r2SCAN+U predicts that Co₃Si₄O₁₂ in C2/m, monoclinic (remark: the magnetic order is undecided) has a largest atomic moment of 2.58 μB, a magnetisation of 0.16 T and a lead of parallel spins over the best other order of 0.0 meV per magnetic atom.

r2SCAN gives BaNi2F6 in Fm-3m a largest atomic moment of 1.68 μB, a magnetisation of 0.00 T and a lead of parallel spins over the best other order of -118.2 meV per magnetic atom.

r2SCAN gives Pr₂Ru₂I in P6₃/mmc, hexagonal (remark: 4f moments left out; the magnetic order is undecided) a largest atomic moment of 0.59 μB, a magnetisation of 0.10 T, a size of the spin polarisation at Fermi level of 10 % and a lead of parallel spins over the best other order of 1 meV per magnetic atom.

r2SCAN gives La3Co2Sn7 in Cmmm a largest atomic moment of 0.71 μB, a magnetisation of 0.05 T, a size of the spin polarisation at Fermi level of 26 % and a lead of parallel spins over the best other order of 7 meV per magnetic atom.

r2SCAN predicts that YFe4Ge2 in Pnnm has a largest atomic moment of 2.71 μB, a magnetisation of 1.08 T, a size of the spin polarisation at Fermi level of 13 % and a lead of parallel spins over the best other order of 17 meV per magnetic atom. Experiment gives it an ordered moment of 0.63 μB (polycrystal, for Fe, 1.5 K, neutron powder diffraction).

r2SCAN gives K₂Mn₂ReO₆ in C2/m, monoclinic a largest atomic moment of 3.24 μB, a magnetisation of 0.00 T and a lead of parallel spins over the best other order of -74 meV per magnetic atom.

r2SCAN gives L10 platinum manganese a largest atomic moment of 4.04 μB, a magnetisation of 0.00 T, a size of the spin polarisation at Fermi level of 0.0 % and a lead of parallel spins over the best other order of -185 meV per magnetic atom. Measurements on MnPt (P4/mmm) find an ordered moment of 4.3 μB (for Mn, atomically ordered).

r2SCAN gives Mn₂BiSb in P6̄m2, hexagonal a largest atomic moment of 4.02 μB, a magnetisation of 0.98 T, a size of the spin polarisation at Fermi level of 9 % and a lead of parallel spins over the best other order of 94 meV per magnetic atom.